BaMnOsO₆ (No. 149) | HSE06 | net magnetic moment: 0.33 μB per atom
titanium nickel stannide (No. 216), on the lattice of ZrNiSn | r2SCAN | net magnetic moment: 0.00 μB per atom
MnIr₂Al (No. 123) | vdW-DF2 | net magnetic moment: 1.00 μB per atom
ZnCdMnNbO6 (P1), spins alternating (010) planes | r2SCAN | net magnetic moment: 0.00 μB per atom
MnFePtNi₅ (No. 38) | PBEsol | net magnetic moment: 1.20 μB per atom
Cr₃Pt₁₂Al (No. 123) | r2SCAN | net magnetic moment: 0.57 μB per atom
PdNO₂F₆ (No. 65) | rev-vdW-DF2 | net magnetic moment: 0.10 μB per atom
TaZrTi₂O₈ (No. 89) | mTASK | net magnetic moment: 0.08 μB per atom
TiNbCo₅Ni (No. 25), on the lattice of TiNbCo5Al | LDA | net magnetic moment: 0.02 μB per atom
W₂VS₄Se₂ (No. 156), spins alternating (10-10) planes | r2SCAN+D3(BJ) | net magnetic moment: 0.00 μB per atom
VMoS₂Te₂ (No. 160) | HSE06+D3(BJ) | net magnetic moment: 0.17 μB per atom
CdVO₃ (No. 140) | PBEsol+SOC | net magnetic moment: 0.04 μB per atom [expt.: CdVO3 (Pnma): net moment 0.2 μB/atom (roughly, at 2 K, by SQUID magnetometry, on a polycrystal)]
Mg₄CuO₅ (No. 71) | PBEsol | net magnetic moment: 0.09 μB per atom
MgFe2Pd9 (P4/mmm) | r2SCAN | net magnetic moment: 0.76 μB per atom
CsErS₂ (No. 166) | PBEsol | net magnetic moment: 0.75 μB per atom
UPdGe (No. 189) | PBEsol | net magnetic moment: 0.82 μB per atom